DFT results

cubic NiPt (space group #221), P = 1.5 GPa by DFT (PBEsol) -> unit-cell parameter a 2.937 Å, volumetric mass density 16.64 g/cm^3, mean nearest-neighbor separation 2.543 Å
rhombohedral Co3Ni3Pt (space group #160), +2% uniaxial deformation along [0001], cell otherwise fixed by PET-OMat-S (machine-learned potential) -> strain-induced change in total energy 5.138 meV per atom, uniaxial normal stress (compression negative) 6.820 GPa
orthorhombic CuSe (space group #59) by r2SCAN+D3(BJ) -> E_form -0.07 eV atom⁻¹ [experiment: CuSe (P63/mmc): formation enthalpy = -39.5 kJ/mol, or -0.205 eV/atom (298 K)]
KLiTa2O6 (space group R3) by MACE-MPA-0 (machine-learned potential) (remark: without LO-TO splitting) -> top zone-centre optical mode 908 cm-1
trigonal Al3CoIr4 (space group #156) by DFT (PBE) -> net magnetic moment μ 0.12 μB/atom
rhombohedral AlO4TlZn (space group #160) by SevenNet-l3i5+D3(BJ) (machine-learned potential) -> mean atomic volume 12.0 A^3/atom
c-HfO2, P = 6 GPa by MS2 -> mean atomic volume 10.5 A^3/atom [experiment: HfO2 (Fm-3m) at ambient pressure: volume = 11.15 Å³/atom (diffraction)]
InP3O9 (space group Cc), -1.5% biaxial strain in the (001) plane by HSE06@PBE -> calculated minimum direct band gap 6.727 eV
monoclinic Ca2FeO6Sb (space group #11) by PBE+U -> net magnetic moment μ 0.00 μB/atom
tetragonal SiTa (space group #119) by DFT (PBEsol) -> E_form 0.10 eV atom⁻¹
normal spinel Al2MgO4 by DFT (PBEsol) -> bulk modulus B0 192 GPa [experiment: bulk modulus = 195 GPa (spinel, isothermal)]
Fe3IrPt3Ni5 (space group Pmmm) by WC -> net magnetic moment μ 1.11 μB/atom
CoCl2, sheet, +1.2% biaxial strain in its plane by hybrid DFT (HSE06) -> calculated Eg 4.24 eV
L12 GeNi3 (space group #221) by CHGNet 0.3.0 (machine-learned potential) -> vL (polycrystal) 5.010 km/s, isotropic aggregate VS 1.922 km/s, θD from elastic constants 288.7 K
monoclinic Ir3O8Ti (space group #12), +2.4% uniaxial strain parallel to [010] by DFT (PBEsol) -> longest O bond length in the first coordination shell 2.020 Å, average strain perpendicular to the loading direction -0.911 %
hexagonal Ge3N8Si3 (space group #174), -1% equibiaxial strain in (0001) by HSE06@PBE -> calculated minimum direct band gap 4.673 eV
tetragonal GaO8P2Sc (space group #81) by DFT (r2SCAN) -> E_form -2.65 eV atom⁻¹
rhombohedral GeSn (space group #166), +1.5% uniaxial strain parallel to [11-20] by PBE+rVV10L -> calculated Eg 0.00 eV
half-Heusler BiNiY (space group #216), -3% equibiaxial strain in (001) by hybrid DFT (HSE06) -> calculated minimum direct band gap 1.534 eV
rhombohedral O3Sc2 (space group #167), using the In2O3 cell parameters by DFT (PBE) -> mean nearest-neighbor separation 2.163 Å, ⟨d⟩ from the Sc site to its 6 NNs 2.221 Å
trigonal Be2Hg3S8Zn3 (space group #156) by DFT (PBE) -> electron effective mass 0.13 m0
hexagonal BCMo (space group #187) by PET-OMat-S (machine-learned potential) (remark: without LO-TO splitting) -> top zone-centre optical mode 1006 cm-1
LiI (space group Fm-3m) by PET-MAD-S 1.6 (machine-learned potential) -> Hill shear modulus 15.06 GPa, E_Hill 36.48 GPa, stiffness matrix element C11 38.22 GPa, stiffness matrix element C12 12.48 GPa, stiffness matrix element C44 16.73 GPa, Poisson's ratio (Hill) 0.211 [experiment: shear modulus = 10.89 GPa (NaCl structure, polycrystal, 298 K, Voigt-Reuss-Hill average of single-crystal constants, from single-crystal elastic constants), Young's modulus = 27.45 GPa (NaCl structure, polycrystal, 298 K, Voigt-Reuss-Hill average of single-crystal constants, from single-crystal elastic constants), C11 = 28.5 GPa (NaCl type, 298 K, adiabatic), C12 = 14 GPa (NaCl type, 298 K, adiabatic), C44 = 14.07 GPa (NaCl structure, single crystal, 298 K, adiabatic, ultrasonic), Poisson's ratio = 0.262 (NaCl structure, polycrystal, 298 K, Voigt-Reuss-Hill average of single-crystal constants, from single-crystal elastic constants)]
monoclinic Ir2NiPtSi4 (space group #6) by MACE-MPA-0 (machine-learned potential) -> bulk modulus B0 185 GPa
orthorhombic Hf2O8TaW (space group #65) by DFT (PBE) -> calculated Eg 0.00 eV
romarchite (OSn), -1.6% equibiaxial strain in (100) by PBE+D3(BJ) -> frequency of the lowest Γ-point optical mode (negative values denote imaginary frequencies) 111.5 cm-1
cubic double perovskite MnMoO6Sr2 by LAK -> density of states within about 0.2 eV of the Fermi energy 0.326 states/eV per atom, spin polarization near EF 6.99 %, largest on-site spin moment 4.075 μ_B [experiment: MnMoO6Sr2 (P21/c): ordered moment = 4.17 μB (for Mn, 1.8 K, neutron powder diffraction)]
wurtzite InSb (space group #186) by B3PW91 (remark: doubtful: the run may have ended in a false, metastable or unconverged electronic or spin state) -> calculated Eg 0.00 eV [experiment: InSb (zinc blende, F-43m): band gap = 0.24 eV]
CaTiO2Te (space group P4/mmm) by MACE-MPA-0 (machine-learned potential) -> stiffness matrix element C44 3.67 GPa, Poisson's ratio (Hill) 0.334, vL (polycrystal) 5.096 km/s, isotropic aggregate VS 2.544 km/s, θD from elastic constants 322.7 K
tetragonal AsCr2 (space group #129), -1% equibiaxial strain in (001) by DFT (PBEsol) (remark: doubtful) -> net magnetic moment μ 0.00 μB/atom
orthorhombic CSi (space group #38), +3% (001) biaxial strain, out-of-plane dimension fixed by non-SCC DFTB (tight binding) (remark: without LO-TO splitting) -> top zone-centre optical mode 880 cm-1 [experiment: unstrained CSi (3-layer polytype, F-43m): highest zone-centre phonon = 795 cm⁻¹ (Raman)]
triclinic SSe5 (space group #1), -2% uniaxial strain parallel to [001] by DFT (LDA) -> calculated minimum direct band gap 1.158 eV